Calculated properties

Compound, Space group, System, Theory, Remark, Result, measured
trigonal CaIr₂O₆, P3̄1m, using the BaIr₂O₆ cell parameters, rSCAN, -, magnetic moment 0.44 μB/atom, -
tetragonal Ag₂ZnPbS₄, I4̄, -, HSE06, -, calculated band gap 0.84 eV, -
monoclinic GaAlB₂As₄, Cm, -, PET-MAD-S 1.6 (machine-learned potential), -, formation energy -0.16 eV/atom, -
rhombohedral Au₈SF₆, R3̄, -, TM, -, formation energy -0.43 eV/atom, -
trigonal PbGe₈Si₃, P3m1, -, r2SCAN, -, volume 23.4 Å³/atom, -
cubic Mn₂CoGe, F4̄3m, +4.5% [110]/[001] shear strain, PBEsol, doubtful, density of states within about 0.2 eV of the Fermi level 0.825 states/eV per atom; mean Fermi velocity 1.256 10⁵ m/s; spin polarisation near the Fermi level 96.88 %; largest spin moment on one atom 2.616 μB; energy relative to the unstrained cell 10.34 meV/atom; shear stress 6.580 GPa, -
triclinic AuGaTe₂, P1, -, r2SCAN+D3(BJ), -, lattice constant a 4.339 Å; lattice constant b 7.497 Å; lattice constant c 8.165 Å; density 7.362 g/cm³; mean distance to the nearest neighbour 2.575 Å; mean distance from Ga to its 5 nearest neighbours 2.704 Å, -
RhAg2CuAl4, P3m1, -, r2SCAN, -, formation energy -0.30 eV/atom, -
tetragonal LaLi₅F₈, I4̄m2, -, r2SCAN, -, lowest optical phonon at the zone centre (negative if imaginary) -46.36 cm⁻¹, -
wurtzite InP, P63mc, -3% biaxial strain in the (10-10) plane, evGW0@PBEsol, -, calculated smallest direct gap 1.387 eV, "InP (P63mc): band gap = 1.42 eV (nanostructure, 300 K, photoluminescence)"
tetragonal Sc₂InYN₄, P4mm, -, PBEsol, -, bulk modulus 182 GPa, -
AuCuZn, P3m1, -, MACE-MPA-0 (machine-learned potential), -, formation energy -0.11 eV/atom, -
cubic Na₈Se₃S, Pm3̄m, -, optB88-vdW, -, hole mass (harmonic mean over directions) 0.808 m_e, -
orthorhombic Al₃GaInN₅, Imm2, using the Sc₃GaInN₅ cell parameters, HSE06, -, calculated smallest direct gap 2.283 eV, -
monoclinic Y₆Sb₃Te₂Se, C2/m, -, PBEsol, -, longitudinal speed of sound in a polycrystal 4.422 km/s; transverse speed of sound in a polycrystal 2.492 km/s; elastic Debye temperature 273.4 K, -
ZnCuSi, F-43m, on the lattice of AuCuSi, HISS+SOC, -, density of states within about 0.2 eV of the Fermi level 0.262 states/eV per atom; mean Fermi velocity 12.31 10⁵ m/s, -
Cd3Be2SeTe4, I-4m2, -, PBEsol, -, bulk modulus 50 GPa, -
trigonal MgCd₇SSe₇, P3m1, "under biaxial strain of -1.5% in the (0001) plane, other dimensions fixed", PET-OMAD-S+D3(BJ) (machine-learned potential), -, lowest optical phonon at the zone centre (negative if imaginary) 13.81 cm⁻¹, -
NbPt, P4/mmm, -, r2SCAN, -, bulk modulus 250 GPa, -
monoclinic Cs₂AcLaSe₃S, Pm, -, TM, -, volume 35.9 Å³/atom, -
cubic TaRuPt₄, F4̄3m, using the TaRuNi₄ cell parameters, r2SCAN, -, density of states within about 0.2 eV of the Fermi level 0.699 states/eV per atom, -
tetragonal TaVC₂, P4/mmm, -, BEEF-vdW, -, volume 10.3 Å³/atom, -
vacancy-ordered double perovskite Cs₂RuBr₆, -, -, OFR2, -, magnetic moment 0.22 μB/atom, -
tetragonal Ta₇Pt, I4/mmm, -, HSE06, -, calculated band gap 0.00 eV, -